MnU₂O₆ (C2/m, #12) was studied in r²SCAN+U, where its magnetic moment equals 0.78 Bohr magnetons per atom.
Within r2SCAN meta-GGA, Rb₂AlHF₄ (P4/mmm, #123) is found to have a magnetic moment of 0.00 Bohr magnetons per atom.
Tl₄SnTe₃ (I4/mcm, #140) was studied in r²SCAN+rVV10, where its magnetic moment equals 0.00 Bohr magnetons per atom.
HfTiTaB₆ (P6₃/mmc, #194) was studied in r2SCAN meta-GGA, where its magnetic moment equals 0.00 Bohr magnetons per atom.
Ti₂ZnH₂ (I4/mmm, #139) was studied in rev-vdW-DF2, where its magnetic moment equals 0.00 Bohr magnetons per atom.
ordered BaZr₀.₅Ti₀.₅O₃ (Fm3̄m, #225) was studied in HSE06 hybrid DFT, where its magnetic moment equals 0.00 Bohr magnetons per atom.
CuAlGe2As4 (I-42m) was studied in r2SCAN meta-GGA, where its magnetic moment equals 0.00 Bohr magnetons per atom.
TiNb₂C₃ (P3̄m1, #164) was studied in r2SCAN meta-GGA, where its magnetic moment equals 0.00 Bohr magnetons per atom.
Within r2SCAN meta-GGA, KAlSeCl2 (Ima2) is found to have a magnetic moment of 0.00 Bohr magnetons per atom.
Within r²SCAN+U, ferrous oxide (I4/m, #87) is found to have a magnetic moment of 0.00 Bohr magnetons per atom.
Within r²SCAN+rVV10, Rb₂LiRhBr₆ (Fm3̄m, #225) is found to have a magnetic moment of 0.00 Bohr magnetons per atom.
Within r2SCAN meta-GGA, Ta₂Be₂C₃ (R3̄m, #166) is found to have a magnetic moment of 0.00 Bohr magnetons per atom.
ScTiVH₇ (Cmcm, #63) was studied in r2SCAN meta-GGA, where its magnetic moment equals 0.00 Bohr magnetons per atom.
Ca₂O (R3̄m, #166) was studied in r2SCAN meta-GGA, where its magnetic moment equals 0.00 Bohr magnetons per atom.
Hf₂TeO₆ (Aea2, #41) was studied in r2SCAN meta-GGA, where its magnetic moment equals 0.00 Bohr magnetons per atom.
Within DFT (PBE), FeCoRuGe (F4̄3m, #216) is found to have a magnetic moment of 1.20 Bohr magnetons per atom. Measurements on it find a saturation moment per atom of 1.25 μB (5 K, isothermal magnetisation).